Formula  Space group  Case  Method  Remark  Volume [Å³/atom]  experiment
SnGeSi6  R3m  -  PBEsol  -  21.9  -
HfSiC2  P63mc  -  MACE-MPA-0 (machine-learned potential)  doubtful: it relaxed to a cell whose proportions differ from the given one's by over 8%  13.0  -
NbC  F-43m  -  PBEsol  -  13.8  NbC (Fm-3m): volume 11.16 Å³/atom (diffraction)
tetragonal AgScSe2  I4_1/amd  ε_[110] = -1%, uniaxial  MACE-MPA-0 (machine-learned potential)  -  22.7  -
rutile-type silica  -  -  PBE  -  8.1  volume 7.77 Å³/atom (300 K, diffraction)
hexagonal YAsSe2Te2  P-6m2  -  PBE+D3(BJ)  -  26.9  -
Th  Fm-3m  started as fcc  r2SCAN  -  32.4  volume 32.86 Å³/atom (diffraction)
TaNbN2  C2  -  PBE  -  11.5  -
monoclinic GeSi2N4  P2_1/m  -  PBE  -  11.4  -
Co6PtMn  P4/mmm  -  PBEsol  -  11.0  -
WRuO4  P-6m2  -  r2SCAN+D3(BJ)-ATM  doubtful  11.5  -
GaAlO3  Pm-3m  -  SevenNet-l3i5 (machine-learned potential)  -  9.8  -
orthorhombic MoPtNiAl3  Amm2  -  PBEsol  -  13.7  -
trigonal Zn6SSe3Te2  P3m1  -  r2SCAN  -  24.1  -
tetragonal TiNbO4  P-4m2  -  PBEsol  -  10.1  -
tetragonal Cu5Cl4Br  I4/mmm  -  PBE  -  17.9  -
trigonal Hg3Zn3STe5  P3m1  -  PBEsol  -  29.7  -
trigonal TaWN2  P3m1  (0001) in-plane biaxial strain of +0.8%  PBE  -  12.7  -
rhombohedral cadmium metastannate (CdSnO3)  R32  (11-20) in-plane biaxial strain of +3%  PBE  -  13.7  -
orthorhombic ZnMn2Si2  Pmma  -  PBE  -  13.0  -
ZnSnO3  R3m  -  rev-vdW-DF2  -  12.1  -
HfSi7C8  P3m1  -  PBEsol  -  11.0  -
trigonal InGa3Se2S2  P3m1  ε_[1-100] = -3%, uniaxial  r2SCAN+D4  -  24.0  -
rutile vanadium dioxide  P4_2/mnm  ε_[001] = -1%, uniaxial  PET-OMat-S (machine-learned potential)  doubtful: it relaxed to a cell whose proportions differ from the given one's by over 8%  10.3  unstrained VO2 (P42/mnm): volume 9.77 Å³/atom (diffraction)
tetragonal Ba3Zr2TiO9  P4/mmm  ε_[110] = -0.5%, uniaxial  MACE-MPA-0 (machine-learned potential)  -  14.7  -
monoclinic SnGeSiS6  Cc  (001) in-plane biaxial strain of -2%  PET-OMat-S (machine-learned potential)  -  25.2  -
orthorhombic Al4PAs3  Amm2  (001) in-plane biaxial strain of -0.8%  PBEsol  -  22.1  -
vacancy-ordered double perovskite cesium hexachlorostannate  Fm-3m  (001) in-plane biaxial strain of +1%  PET-OMAD-S+D3(BJ) (machine-learned potential)  -  28.5  unstrained Cs2SnCl6 (Fm-3m): volume 30.97 Å³/atom (diffraction)
rhombohedral HfSnS4  R-3m  -  PET-OMat-S (machine-learned potential)  -  22.3  -
Ba2TiTaO6  P4/mmm  +1% biaxial strain in the (001) plane  PBEsol  -  13.3  -
SnGeSi14  P-42m  +1.6% biaxial strain in the (001) plane  PBE  -  21.8  -
tetragonal MgSnS2  P4mm  at 1 GPa  rev-vdW-DF2  -  23.4  -